First-principles data

Compound; Space group; Case; Theory; Remark; V/N [Å³ per atom]; lab value
Hg1 Mg2 S3; Cm; -; GAM; -; 24.5; -
Mg1 P4; P21/c; -; r²SCANh; -; 19.6; volume = 19.46 Å³/atom (diffraction)
O6 Pt1 Sr1 Te1; P312; -3% biaxial strain parallel to (0001); vdW-DF3-opt1; -; 13.8; -
Ni1 Pd1 Sn1; I4/mmm; -; GGA-PBEsol; -; 15.8; -
Al1 As3 In3 P1; R3m; ε_[1-100] = -3%, uniaxial; MACE-MPA-0 (machine-learned potential); -; 26.9; -
Au5Tl; Cmmm; -; HISS; -; 18.6; -
Mg1 Se2 Sr1; R-3m; +0.5% biaxial strain parallel to (0001); vdW-DF3-opt1; -; 25.0; -
Ge1 Si1; P3m1; under 1.5 GPa; PET-OMAD-S (machine-learned potential); -; 20.8; -
La4Sn3Ge; Cm; -; r2SCAN meta-GGA; -; 31.0; -
La1 N1 Sn1; P4/nmm; -; GGA-PBEsol; -; 24.4; -
Ba1 C1 N2; R-3m; +0.5% biaxial strain parallel to (0001); SCAN+rVV10; -; 20.2; -
3R-NbSe2; R3m; -0.5% biaxial strain in the (0001) plane; GFN1-xTB (tight binding); doubtful: it relaxed to a cell whose proportions differ from the given one's by over 8%; 17.5; unstrained NbSe2 (R3m): volume = 21.62 Å³/atom (diffraction)
orthorhombic BaTiO3; -; -; rigid-ion Morse (force field); doubtful; 12.8; volume = 12.87 Å³/atom (diffraction)
Ag3 Al2 Cu1; P3m1; -; r2SCAN meta-GGA; -; 15.9; -
Pd7 Tl1; I4/mmm; -; HSE06 hybrid DFT; -; 15.7; -
Si1 Ta2; P-3m1; -2% biaxial strain parallel to (10-10); HSE06 hybrid DFT; -; 17.3; -
CaInSe2; P4/mmm; -; DFT-LDA; -; 24.2; -
Ba2ScO3F; P4/nmm; -0.8% uniaxial strain along [001]; r²SCAN+SOC; -; 16.7; -
Ag1 Cu2 Sb1 Te4; I-42m; +1.5% biaxial strain parallel to (110); r²SCAN+D3(BJ); -; 29.4; -
Au1 Cu2 In1; P4/mmm; -; PET-OMAD-S (machine-learned potential); -; 15.0; -
Ag1 Cu4 Sn1; F-43m; -; r2SCAN meta-GGA; -; 14.2; -
Ag1 Mg3 Zn2; Amm2; -; PET-OMat-S (machine-learned potential); -; 18.2; -
AlNbO4; F-43m; -; MACE-MPA-0 (machine-learned potential); -; 24.4; -
Mo1 Ta10 W1; C2/m; -1.5% biaxial strain parallel to (001); EAM (force field); -; 17.3; -
Ru1 Ta1 V1 W1; P4mm; -; r²SCAN+D3(BJ); -; 14.9; -
Al1 As1 P1 Tl1; P3m1; -; r2SCAN meta-GGA; -; 25.1; -
La3 Ru1 Zn2; P4/mmm; -1.6% biaxial strain parallel to (001); GGA-PBEsol; -; 23.8; -
Be3 P2; P63/mmc; -; r²SCAN+D4; -; 13.5; -
InGaAlP3; P3m1; -; GGA-PBEsol; -; 21.9; -
Cd3S2Se; Immm; at 1.5 GPa; r2SCAN meta-GGA; -; 20.8; -
Cd2 Mg1 Se4 Zn1; P-42m; -; PET-OMat-S (machine-learned potential); -; 27.5; -
Cr1 F6 Fe1; R-3; -; GGA-PBEsol; not the ground state; 12.7; -